Computed values

Q: What does MACE-MPA-0 (machine-learned potential) give for Ga3Al3N5P (Cm)?
A: The E_f is -0.77 eV per atom.

Task: estimate the DFT-LDA result for γ-TiAl (P4/mmm).
Answer: E_f -0.45 eV per atom
Experiment gives it a formation enthalpy of -72.7 kJ/mol.

Q: What does DFT (PBE) give for ordered MnSe0.5Te0.5 (P-6m2)?
A: The E_f is -0.29 eV per atom.

Task: estimate the PET-MAD-S 1.6 (machine-learned potential) result for Rb2LiBiCl6 (P4/mmm).
Answer: E_f -1.76 eV per atom

Task: estimate the DFT (PBEsol) result for Pt3RuGe2Si2 (Pm).
Answer: E_f -0.61 eV per atom

Q: What does SevenNet-0 (machine-learned potential) give for In2CS (R3m)?
A: The E_f is 0.25 eV per atom.

Q: What does PET-OMAD-S (machine-learned potential) give for CuBiS2 (Amm2)?
A: The E_f is -0.17 eV per atom.
Measurements on CuBiS2 (Pnma) find a formation enthalpy of -138.2 kJ/mol (298 K, EMF).

Q: What does PET-MAD-S 1.6 (machine-learned potential) give for ReMoSe4 (P-3m1) (remark: doubtful: it includes the strain energy of another functional's geometry)?
A: The E_f is -0.42 eV per atom.

Task: estimate the rVV10 result for TaMoCN (R3m) (remark: doubtful: it includes the strain energy of another functional's geometry).
Answer: E_f -0.41 eV per atom

Q: What does DFT (PBEsol) give for Sc2Ga2SiO8 (C2/m) (remark: doubtful: it includes the strain energy of another functional's geometry)?
A: The E_f is -2.68 eV per atom.

Task: estimate the r2SCAN meta-GGA result for ordered Sn0.5Ge0.25Si0.25O2 (C2/m).
Answer: E_f -2.05 eV per atom

Task: estimate the rSCAN result for TaWCrC (P3m1) (remark: doubtful: it includes the strain energy of another functional's geometry).
Answer: E_f 0.12 eV per atom